[optB86b-vdW] SrAgSn (P63/mmc), on the lattice of BaAgSn: average DOS within approximately ±0.2 eV of the Fermi level = 0.954 states/eV per atom
[HSE06] monoclinic W2VTa (P2/m, No. 10): theoretical E_g = 0.00 eV
[rVV10] HfVPtS6 (P3m1): magnetization M = 0.12 μB per atom
[PET-OMAD-S (machine-learned potential)] trigonal ordered PdTe0.75Se1.25 (P3m1, No. 156): VRH shear modulus G = 22.14 GPa, modulus of elasticity (Hill average) = 60.08 GPa, highest Gamma-point phonon wavenumber of the calculated cell = 208.5 1/cm, energy relative to the composition-weighted average of PdTe2 and PdSe2 in their P-3m1 forms = 1.734 meV atom⁻¹, Poisson's ratio ν_H in the Hill approximation = 0.357, longitudinal sound velocity v_l (polycrystalline) = 3.529 km s⁻¹
[AM05] trigonal Nb2InK3O8 (P-3m1, No. 164): average electron effective mass = 1.35 m_e
[HSE06] ThNF (R-3m): average volume per atom = 15.6 Å3/atom
[PBEsol] ZnCN2 (I-42d), at 4 GPa: average volume per atom = 12.1 Å3/atom; vs experiment: ZnCN2 (I-42d) at ambient pressure: volume 13.16 Å³/atom (293 K, diffraction)
[BEEF-vdW] orthorhombic ordered Ta0.5Nb1.5Ni (Amm2, No. 38), -1.6% biaxial strain in the (100) plane: average volume per atom = 15.6 Å3/atom
[r2SCAN+rVV10] Zn6S3SeTe2 (P3m1): average electron effective mass = 0.16 m_e
[HSE06] monoclinic NaTlTeBr4Cl2 (C2, No. 5), on the lattice of KNaTeBr4Cl2: theoretical minimum vertical band gap = 3.165 eV
[PBEsol] orthorhombic Al2PtCu (Cmmm, No. 65) (remark: doubtful: it relaxed to a cell whose proportions differ from the given one's by over 8%): lowest optical phonon frequency at Γ (imaginary shown as negative) = 95.27 1/cm
[SevenNet-l3i5 (machine-learned potential)] orthorhombic AlTaHf2C4 (Pmmm, No. 47): E_f = -0.53 eV atom⁻¹
[r2SCAN] TaAg2In (P2/m): average DOS within approximately ±0.2 eV of the Fermi level = 0.507 states/eV per atom, avg. Fermi velocity v_F = 4.013 10⁵ m/s, directionally averaged bare plasma frequency = 4.308 eV, ρ_0λ averaged over transport directions = 14.97 10⁻¹⁶ Ω m²
[SG4] orthorhombic Ga2Ta2ScHf (Imma, No. 74): E_f = -0.38 eV atom⁻¹
[PBEsol] tetragonal SnMg2SiN4 (I-42m, No. 121): lowest optical phonon frequency at Γ (imaginary shown as negative) = 201.1 1/cm, mean high-frequency relative permittivity = 5.382, κ_l,avg (300 K) = 45.37 W/(m·K), κ_L perpendicular to c at 300 K = 48.67 W/(m·K), lattice thermal conductivity κ_L along c at 300 K = 38.75 W/(m·K), average lattice thermal conductivity of the isotopically pure crystal at 300 K = 50.40 W/(m·K)
[r2SCAN] BeO (I4/m): average volume per atom = 8.0 Å3/atom; vs experiment: BeO (P63mc): volume 6.90 Å³/atom (diffraction)
[BEEF-vdW] tetragonal Co2CaSi2 (I4/mmm, No. 139), +1% uniaxial strain along [110]: average DOS within approximately ±0.2 eV of the Fermi level = 0.470 states/eV per atom, strain-induced change in total energy = 0.994 meV atom⁻¹, uniaxial stress σ (positive in tension) = 2.122 GPa
[r2SCAN+SOC] Cu3Ge (I4/mmm): average volume per atom = 12.4 Å3/atom
[r2SCAN] MgCd2HgTe4 (I-42m): average electron effective mass = 0.11 m_e
[rVV10] TiReSSe3 (P3m1): theoretical E_g = 0.00 eV
[r2SCANh] monoclinic AuAsO4 (C2/c, No. 15), on the lattice of AuPO4: theoretical minimum vertical band gap = 3.389 eV
[r2SCAN] monoclinic AgYCaS3 (C2/m, No. 12): E_f = -1.85 eV atom⁻¹
[HSE06] cubic CdZr3C (Pm-3m, No. 221): E_f = -0.55 eV atom⁻¹
[HSE03] HfTa3CN3 (Pm-3m): average DOS within approximately ±0.2 eV of the Fermi level = 0.394 states/eV per atom, VRH shear modulus G = 168.8 GPa, modulus of elasticity (Hill average) = 434.2 GPa, C11 = 685.5 GPa, C12 = 164.8 GPa, C44 = 125.4 GPa
[PBEsol] orthorhombic Be4CdS2Se3 (Imm2, No. 44), +1.5% uniaxial strain along [010]: static relative permittivity = 9.0
[r2SCAN] monoclinic Ga4Mo2Ti5Hf (C2/m, No. 12), +1.6% biaxial strain in the (001) plane: unit-cell edge length a = 8.806 angstrom, cell length b = 6.936 angstrom, length of lattice vector c = 6.808 angstrom, calculated density = 7.496 g/cm3, nearest-neighbor distance averaged over all atoms = 2.722 angstrom, minimum first-shell coordination distance d_min of Hf = 2.734 angstrom
[SCAN] hexagonal NbKS2 (P-6m2, No. 187): theoretical minimum vertical band gap = 1.315 eV
[MACE-MPA-0 (machine-learned potential)] tetragonal hafnia, +3% uniaxial strain along [001]: strain-induced change in total energy = 7.167 meV atom⁻¹, uniaxial stress σ (positive in tension) = 6.420 GPa
[HSE06] rhombohedral MoNbVP3 (R3, No. 146): average volume per atom = 14.3 Å3/atom
[QSGW] rutile germania, -1% uniaxial strain along [001]: theoretical E_g = 5.41 eV; vs experiment: unstrained GeO2 (rutile, P42/mnm): band gap 4.68 eV
[HSE06] Ag3PS4 (Pmn21), +1.5% biaxial strain in the (001) plane: lowest optical phonon frequency at Γ (imaginary shown as negative) = 27.27 1/cm
[r2SCAN] B2 CoHf (Pm-3m) (remark: not the ground state): E_f = -0.43 eV atom⁻¹; vs experiment: formation enthalpy -95 kJ/mol (experimental value quoted from Guo and Kleppa)